First-principles data

GW (G0W0@r2SCAN) gives cubic ZrV2O7 (space group Pa-3, #205) a computed electronic band gap of 4.7 eV. Experiment gives it an optical gap of 2.05 eV (ceramic, 298 K, UV-vis absorption).
HSE06 gives C9H8BrIOSe (space group P21, #4) a computed electronic band gap of 3.5 eV.
HSE06 gives YbMg2RuH8 (space group P-3m1) a computed electronic band gap of 1.9 eV.
HSE06 predicts that Fe2Co2Ni3 (space group C2/m, #12) has a computed electronic band gap of 0.0 eV.
r2SCAN+rVV10 gives Sr2PbBiP (space group P21/m) a computed electronic band gap of 0.3 eV.
r2SCAN+rVV10 gives CsCuPSe3 (space group P21/c, #14) a computed electronic band gap of 1.6 eV. Measurements on CsCuPSe3 (P21/c) find a band gap of 2.44 eV (powder, 295 K, diffuse reflectance).
r2SCAN predicts that Nb2V3Fe (space group R-3m, #166) has a computed electronic band gap of 0.0 eV.
HSE06 predicts that Ba2CdPuO6 (space group P21/c) has a computed electronic band gap of 2.7 eV.
HSE06 predicts that Rb2H4TeO6 (space group C2/c, #15) has a computed electronic band gap of 4.8 eV.
HSE06 gives PaHICl (space group R3m, #160) a computed electronic band gap of 0.3 eV.
r2SCAN predicts that Ba3Al2F12 (space group Pnnm, #58) has a computed electronic band gap of 8.0 eV.
HSE06 gives Ba7BrClF12 (space group P-6, #174) a computed electronic band gap of 7.0 eV.